First-principles data

When cubic ScZr$_{6}$NbN$_{8}$ in Fm$\bar{3}$m, No. 225 is calculated with PBEsol, the formation enthalpy is -1.88 eV per atom. When rhombohedral CaIr$_{3}$PtSn$_{3}$Sb$_{9}$ in R3, No. 146 is calculated with r2SCAN+rVV10, the calculated VBM–CBM gap is 0.13 eV. When tetragonal Nb$_{3}$Ge$_{2}$ in P4/mbm, No. 127 is calculated with r2SCAN, the density ρ is 8.42 g/cm³, the decomposition energy ΔE$_{d}$ (compound minus competing phases) is 42 meV per atom, the cohesive energy E$_{c}$ is 5.90 eV per atom and the density of states at the Fermi level is 0.61 per eV per atom. When rutile germanium dioxide in P4$_{2}$/mnm, No. 136 is calculated with r2SCAN, the mean linear thermal expansion coefficient at 300 K within the full quasi-harmonic approximation (r2SCAN) is 5.4 ppm/°C, the percentage of the positive CTE contribution offset by negative-Grüneisen modes at 300 K (r2SCAN) is 1 % and the phonon thermal conductivity divided by linear expansion coefficient at 300 K from r2SCAN is 8.83 MW/m. Measurements on it find a linear thermal expansion coefficient of 4.51 10⁻⁶/K (tetragonal, 300 K, directional average). When orthorhombic NaBa$_{3}$Nd$_{3}$Si$_{6}$O$_{20}$ in Ama2, No. 40 is calculated with r2SCAN (remark: 4f moments left out), the net spin moment is 0.00 μ_B/atom. We ran r2SCAN+rVV10 on rhombohedral Al$_{3}$SnGeSb$_{3}$ in R3m, No. 160 and found that its shear elastic modulus is 33 GPa and its elastic modulus is 82 GPa. We ran an optimally tuned hybrid (PBE-based, with a spin-orbit correction) on monoclinic silver niobate in C2/m, No. 12 and found that its calculated difference between the minimum direct gap and the fundamental gap with the optimally tuned hybrid functional is 0.02 eV. We ran r2SCAN on orthorhombic copper gallium sulfide in Pna2$_{1}$, No. 33 and found that its mean atomic volume is 18.6 Å³/atom. In experiments on CuGaS2 (I-42d), the volume is 18.75 Å³/atom (diffraction). We ran r2SCAN+U on monoclinic KNiO$_{2}$ in C2/m, No. 12 and found that its shear elastic modulus is 65 GPa and its elastic modulus is 161 GPa. When Hf2Sn4Ta2O13 in C2221 is calculated with r2SCAN, the net spin moment is 0.00 μ_B/atom. When tetragonal HfNbBi$_{2}$ in P4mm, No. 99 is calculated with r2SCAN+D4, the area-normalized exfoliation energy is 21.6 meV/Å^2 and the exfoliation energy per unit area without the van der Waals term is 9.4 meV/Å^2. We ran r2SCAN+rVV10 on cubic LiHfPtTl in F$\bar{4}$3m, No. 216 and found that its shear elastic modulus is 60 GPa and its elastic modulus is 157 GPa. When ZnGeAs2 in P-42c (start: HSE06) is calculated with G0W0@HSE06 with spin-orbit coupling, the G₀W₀ margin of the topological class is 0.65 eV and the E$_{inv}$ (G0W0, negative for inverted bands) is 0.65 eV. We ran r2SCAN+U with independent particles and r2SCAN+U's gap, at long wavelengths on rhombohedral FeRhO$_{3}$ in R3c, No. 161 (gap: own, wavelength: 589, thickness: 500) and found that its long-wavelength refractive index (IPA) is 3.13 and its long-wavelength birefringence in the independent-particle approximation is 0.036. When tetragonal HfNb$_{2}$VC$_{3}$N in P4/mmm, No. 123 is calculated with r2SCAN, the net spin moment is 0.00 μ_B/atom. We ran r2SCAN+rVV10 on the (012) surface of ReSeS in P-1 and found that its surface formation energy is 0.68 J/m2.